Formula  Symmetry  System  lab value  Theory  Remark  Highest-frequency Γ mode without LO–TO splitting [cm-1]
Hf3BN  R3m  -  -  PBEsol  without LO-TO splitting  622
Hf3C2  P-3m1  on the lattice of Sc3C2  -  HSE06  without LO-TO splitting  556
BaGa3Si  I4mm  -  -  PET-MAD-S 1.6 (machine-learned potential)  without LO-TO splitting  277
NiSiP  F-43m  -  -  PBEsol  without LO-TO splitting  266
Ti3ZnC2  P63/mmc  -  -  PBEsol  without LO-TO splitting  665
Ru2Ga3  I4/mmm  +1.5% uniaxial strain along [100]  -  HSE06  without LO-TO splitting  250
WZ InP  -  -1.6% uniaxial strain along [11-20]  unstrained InP (zinc blende (B3), F-43m): highest zone-centre phonon 306.9 cm⁻¹ (confocal micro-Raman)  MACE-MPA-0 (machine-learned potential)  without LO-TO splitting  319
Ni2CuAl  I4/mmm  -  -  HSE06  without LO-TO splitting  317
Sn2SSe  I41/amd  at 2 GPa  -  WC  without LO-TO splitting  185
LiAuMoSe4  I-4  -  -  PBEsol  without LO-TO splitting  328
In2AlPAs2  Cm  -  -  r2SCAN  without LO-TO splitting  410
Li2SnO3  Cmmm  -1.2% uniaxial strain along [100]  -  r2SCAN  without LO-TO splitting  668